Computed values

Task: estimate the HSE06 result for a (110) slab of monoclinic La3NTeSe (space group No. 11) (7.6-Å-thick slab).
Answer: calculated band-gap energy 0.00 eV

Q: What does r²SCAN+SOC give for the (100) surface of MgLaRhGe2 (space group I-4m2) (6.2 Å film)?
A: The calculated band-gap energy is 0.00 eV.

Q: What does HSE06 give for monoclinic In3Ga5Al2P6As4 (space group No. 5)?
A: The calculated band-gap energy is 1.84 eV.

Q: What does r2SCAN give for a (100) slab of orthorhombic RbLiCl2 (rubidium lithium chloride) (space group No. 63) (4.1-Å-thick slab)?
A: The calculated band-gap energy is 5.44 eV.

Task: estimate the LDA+U result for the (11-20) surface of RbAmO2F2 (space group R-3m) (4.2 Å film).
Answer: calculated band-gap energy 2.06 eV

Task: estimate the rVV10 result for a sheet of VPdTe4 (space group Cm) (2 layers).
Answer: calculated band-gap energy 0.00 eV

Q: What does HSE06+D3(BJ) give for a two-dimensional crystal of triclinic BiTeSe4 (space group No. 2) (N = 2 layers)?
A: The calculated band-gap energy is 0.00 eV.

Q: What does HSE12 give for Mg3LaY2Ir3 (space group Amm2)?
A: The calculated band-gap energy is 0.00 eV.

Task: estimate the r²SCAN+rVV10 result for orthorhombic Sc2HfNiCu2Al3 (space group No. 38).
Answer: calculated band-gap energy 0.00 eV

Task: estimate the PBEsol result for trigonal Pt-Au compound PtAu2 (space group No. 164).
Answer: calculated band-gap energy 0.00 eV

Task: estimate the HSE06 result for orthorhombic SnGe6Se2S3Te2 (space group No. 44).
Answer: calculated band-gap energy 0.23 eV

Task: estimate the HSE12s result for a two-dimensional crystal of tetragonal Cu2MoSe4 (copper molybdenum selenide) (space group No. 121) (N = 4 layers).
Answer: calculated band-gap energy 1.60 eV

Task: estimate the PBEsol result for a (100) slab of tetragonal Ta-Zn compound TaZn8 (space group No. 139) (4.1-Å-thick slab).
Answer: calculated band-gap energy 0.00 eV

Q: What does PBEsol give for a (010) slab of orthorhombic Co-Pt-Ni compound Co2PtNi3 (space group No. 38) (7.7-Å-thick slab)?
A: The calculated band-gap energy is 0.00 eV.

Task: estimate the r2SCAN result for a (010) slab of orthorhombic Th2Al2C3 (thorium aluminum carbide) (space group No. 58) (11.5-Å-thick slab).
Answer: calculated band-gap energy 0.00 eV

Q: What does LDA give for diamond cubic Si?
A: The calculated band-gap energy is 0.48 eV.
Measurements on it find a band gap of 1.1 eV (diamond structure, 0 K).

Task: estimate the PBEsol result for a (10-10) slab of hexagonal Mg-Ga compound Mg2Ga (space group No. 189) (18.7-Å-thick slab).
Answer: calculated band-gap energy 0.00 eV

Q: What does AM05 give for cubic BaSrSnBiO6 (space group No. 216)?
A: The calculated band-gap energy is 0.00 eV.

Q: What does HSE06 give for a (11-20) slab of trigonal MgCdZnSe3 (magnesium cadmium zinc selenide) (space group No. 156) (4.2-Å-thick slab)?
A: The calculated band-gap energy is 3.35 eV.

Q: What does HSE06@PBE give for the (100) surface of rutile GeO2 (space group P42/mnm) (6.6 Å film)?
A: The calculated band-gap energy is 4.15 eV.
Measurements on bulk GeO2 (rutile, P42/mnm) find a band gap of 4.6 eV.

Q: What does r²SCAN+rVV10 give for the (100) surface of ZrNbN (space group P4/nmm) (8.2 Å film)?
A: The calculated band-gap energy is 0.00 eV.

Task: estimate the LDA result for the (100) surface of UNi2As2 (space group P4/nmm) (8.3 Å film).
Answer: calculated band-gap energy 0.00 eV

Task: estimate the PBEsol result for monoclinic Ga6NSbP2As2 (space group No. 6).
Answer: calculated band-gap energy 0.00 eV

Task: estimate the HSE06 result for a (001) slab of orthorhombic Cr-Ru compound CrRu3 (space group No. 59) (13.8-Å-thick slab).
Answer: calculated band-gap energy 0.00 eV

Q: What does PBEsol give for a (100) slab of monoclinic In3Al2P5 (indium aluminum phosphide) (space group No. 5) (18.1-Å-thick slab)?
A: The calculated band-gap energy is 0.62 eV.
Experiment gives In3Al2P5 (alloy, P63mc) a band gap of 2.23 eV (nanostructure, 300 K, photoluminescence).

Q: What does HSE12s+SOC give for a (11-20) slab of trigonal GaBNP (space group No. 156) (9.5-Å-thick slab)?
A: The calculated band-gap energy is 2.08 eV.

Q: What does HSE06 give for orthorhombic BeRuSi (beryllium ruthenium silicide) (space group No. 42)?
A: The calculated band-gap energy is 0.48 eV.

Q: What does HSE06 give for a (11-20) slab of rhombohedral Cd4ZnS5 (cadmium zinc sulfide) (space group No. 160) (4.0-Å-thick slab)?
A: The calculated band-gap energy is 3.18 eV.

Task: estimate the r²SCAN+rVV10 result for Pb3SnO6 (space group R-3).
Answer: calculated band-gap energy 1.18 eV

Task: estimate the HSEsol result for a (110) slab of tetragonal Fe-Pt-Ni compound Fe3PtNi2 (space group No. 123) (7.3-Å-thick slab).
Answer: calculated band-gap energy 0.00 eV

Task: estimate the HSE06 result for a (001) slab of monoclinic Ca3Zn2Si4 (calcium zinc silicide) (space group No. 12) (16.2-Å-thick slab).
Answer: calculated band-gap energy 0.00 eV

Q: What does r²SCAN+D3(BJ) give for monoclinic ScSbSe3 (space group No. 8)?
A: The calculated band-gap energy is 1.11 eV.